| crystal | symmetry | method | remark | result | expt. |
|---|---|---|---|---|---|
| cubic manganese metal | Im$\bar{3}$m | RPBE | not the ground state; doubtful: the cell isn't fully relaxed | elastic modulus C$_{44}$ 146.0 GPa; highest spin magnetic moment among all atomic sites 0.000 Bohr magnetons; ν$_{VRH}$ 0.408 | Mn (A12, I-43m): Poisson's ratio 0.236; Mn (I-43m): ordered moment 0.6 μB (for Mn) |
| tetragonal RbAg$_3$BrICl$_2$ | P4/mmm | PET-OMat-S (machine-learned potential) | - | elastic modulus C$_{44}$ 4.04 GPa | - |
| trigonal tin(IV) nitride | P31c | SevenNet-l3i5 (machine-learned potential) | - | elastic modulus C$_{44}$ 39.27 GPa | - |
| tetragonal MnFe$_4$ | I4/mmm | MEAM (force field) | doubtful: it relaxed to a cell whose proportions differ from the given one's by over 8% | elastic modulus C$_{44}$ 68.84 GPa; ν$_{VRH}$ 0.384; speed of sound (longitudinal, polycrystalline) 5.315 km s⁻¹; transverse wave speed c$_T$ in a polycrystalline solid 2.309 km s⁻¹; Debye temperature (elastic) 340.1 K | - |
| hexagonal NbMoCo$_6$ | P$\bar{6}$m2 | SevenNet-0 (machine-learned potential) | - | elastic modulus C$_{44}$ 54.10 GPa; ν$_{VRH}$ 0.397; speed of sound (longitudinal, polycrystalline) 5.665 km s⁻¹; transverse wave speed c$_T$ in a polycrystalline solid 2.344 km s⁻¹; Debye temperature (elastic) 346.3 K | - |
| In5P2As2Sb | I-4m2 | PET-OMAD-S+D3(BJ) (machine-learned potential) | - | elastic modulus C$_{44}$ 33.92 GPa; ν$_{VRH}$ 0.319; Vickers hardness predicted by an empirical model 3.702 GPa; speed of sound (longitudinal, polycrystalline) 4.088 km s⁻¹; transverse wave speed c$_T$ in a polycrystalline solid 2.109 km s⁻¹; Debye temperature (elastic) 233.4 K | - |
| Au | Fm-3m | DFT (PBE) | - | elastic modulus C$_{44}$ 25.85 GPa; ν$_{VRH}$ 0.438; speed of sound (longitudinal, polycrystalline) 3.005 km s⁻¹; transverse wave speed c$_T$ in a polycrystalline solid 0.996 km s⁻¹; Debye temperature (elastic) 128.8 K | C44 42 GPa (fcc), Poisson's ratio 0.42 (fcc, as drawn), longitudinal speed of sound 3240 m/s (293 K, hard drawn), transverse speed of sound 1.2 km/s (polycrystal, 295 K), Debye temperature 165 K (fcc, 0 K, calorimetric) |
| rock-salt LuS | Fm-3m | optB88-vdW | - | elastic modulus C$_{44}$ 20.81 GPa; ν$_{VRH}$ 0.314; speed of sound (longitudinal, polycrystalline) 4.450 km s⁻¹; transverse wave speed c$_T$ in a polycrystalline solid 2.315 km s⁻¹; Debye temperature (elastic) 287.8 K | - |
| CdHfO3 | R3c | SevenNet-0+D3(BJ) (machine-learned potential) | - | elastic modulus C$_{44}$ 73.60 GPa; ν$_{VRH}$ 0.320; speed of sound (longitudinal, polycrystalline) 5.491 km s⁻¹; transverse wave speed c$_T$ in a polycrystalline solid 2.827 km s⁻¹; Debye temperature (elastic) 402.1 K | - |
| YAlN2 | P4/mmm | PET-MAD-S 1.6 (machine-learned potential) | - | elastic modulus C$_{44}$ 146.4 GPa | - |
| rhombohedral IrCo$_3$Si$_4$ | R3 | SevenNet-l3i5 (machine-learned potential) | - | elastic modulus C$_{44}$ 62.59 GPa | - |
| rhombohedral Zn$_2$SnGeO$_6$ | R3 | rigid-ion Morse (force field) | - | elastic modulus C$_{44}$ 47.27 GPa; ν$_{VRH}$ 0.310; speed of sound (longitudinal, polycrystalline) 6.266 km s⁻¹; transverse wave speed c$_T$ in a polycrystalline solid 3.289 km s⁻¹; Debye temperature (elastic) 500.9 K | - |